At the SevenNet-0 (machine-learned potential) level, Al$_{3}$As$_{3}$In$_{2}$P$_{2}$ (space group Imm2) (remark: without LO-TO splitting) shows a top zone-centre optical mode of 377 cm⁻¹.
At the HSE06+D3 level, carbon diselenide (space group Pa$\bar{3}$) (remark: without LO-TO splitting) shows a top zone-centre optical mode of 1330 cm⁻¹.
According to r²SCAN, AsGa$_{4}$Sb$_{3}$ (space group Pmm2) (on the lattice of In4AsSb3) (remark: without LO-TO splitting) has a top zone-centre optical mode of 182 cm⁻¹.
According to PBEsol, ScSnIO6 (space group P312) (remark: without LO-TO splitting) has a top zone-centre optical mode of 611 cm⁻¹.
According to HISS, TiMoN (space group P4/nmm) (remark: without LO-TO splitting) has a top zone-centre optical mode of 659 cm⁻¹.
According to rVV10, Sn3TiS7Te (space group P3m1) (remark: without LO-TO splitting) has a top zone-centre optical mode of 334 cm⁻¹.
At the rVV10 level, SSnTe (space group P6$_{3}$mc) (-1% uniaxial strain along [1-100]) (remark: without LO-TO splitting) shows a top zone-centre optical mode of 249 cm⁻¹.
According to HSE06, AlGa$_{2}$InSb$_{4}$ (space group P3m1) (remark: without LO-TO splitting) has a top zone-centre optical mode of 324 cm⁻¹.
At the HSE06 level, BaPtZnAl2 (space group I4mm) (remark: without LO-TO splitting) shows a top zone-centre optical mode of 271 cm⁻¹.
At the HSE06+D3(BJ) level, Se$_{6}$Sn$_{2}$Zr (space group R$\bar{3}$) (on the lattice of TiSn2Se6) (remark: without LO-TO splitting) shows a top zone-centre optical mode of 274 cm⁻¹.
According to r²SCAN, F$_{6}$InNaTi (space group P312) (remark: without LO-TO splitting) has a top zone-centre optical mode of 581 cm⁻¹.
At the PBEsol level, In$_{6}$O$_{12}$W (space group R$\bar{3}$) (+3% biaxial strain in the (0001) plane, other dimensions held) (remark: without LO-TO splitting) shows a top zone-centre optical mode of 767 cm⁻¹.
According to PBEsol, SrBiBS4 (space group C2/m) (+1.2% biaxial strain in the (100) plane) (remark: without LO-TO splitting) has a top zone-centre optical mode of 886 cm⁻¹.
At the r²SCAN level, Ca$_{3}$Na$_{3}$P$_{2}$Sb (space group P$\bar{6}$2m) (on the lattice of Na3Sr3P2Sb) (remark: without LO-TO splitting) shows a top zone-centre optical mode of 219 cm⁻¹.
At the HSE06 level, CdCN2 (space group R-3m) (+1.5% shear strain between [0001] and [11-20]) (remark: without LO-TO splitting) shows a top zone-centre optical mode of 2089 cm⁻¹.
According to r²SCAN, cinnabar-type mercury selenide (space group P3$_{2}$21) (remark: without LO-TO splitting) has a top zone-centre optical mode of 226 cm⁻¹. Experimentally, HgSe (F-43m) has a highest zone-centre phonon of 133 cm⁻¹ (90 K, Raman scattering).